First-principles data

DFT-r2SCAN gives K₃TaSeTe₃ in #160 (remark: without LO-TO splitting) a highest zone-center phonon of 282 cm-1.
r²SCAN+D3(BJ) gives C₆H₁₄N₄O₄Te₂ in #2 (pressure: 0.5 GPa) (remark: without LO-TO splitting) a highest zone-center phonon of 3544 cm-1.
MACE-MPA-0 (machine-learned potential) predicts that Cu₂CoCl₄ (copper cobalt chloride) in #121 (remark: without LO-TO splitting) has a highest zone-center phonon of 261 cm-1.
In experiments on Mg2GeO4 (Fd-3m), the highest zone-centre phonon is 777 cm⁻¹ (powder, Raman). rigid-ion Morse (force field) gives magnesium orthogermanate (Mg₂GeO₄) in #122 (remark: without LO-TO splitting) a highest zone-center phonon of 873 cm-1.
PET-OMAD-S (machine-learned potential) predicts that Mg4ZnS5 in R3m (remark: without LO-TO splitting) has a highest zone-center phonon of 410 cm-1.
rVV10 predicts that NbW₂MoTe₈ (niobium tungsten molybdenum telluride) in #156 (remark: without LO-TO splitting) has a highest zone-center phonon of 265 cm-1.
SevenNet-l3i5 (machine-learned potential) predicts that the Sc-Pt-Ag compound ScPt₆Ag in #123 (remark: without LO-TO splitting) has a highest zone-center phonon of 216 cm-1.
SevenNet-0 (machine-learned potential) predicts that a sheet of GeSeTe (-0.5% biaxial strain in its plane) (remark: without LO-TO splitting) has a highest zone-center phonon of 218 cm-1.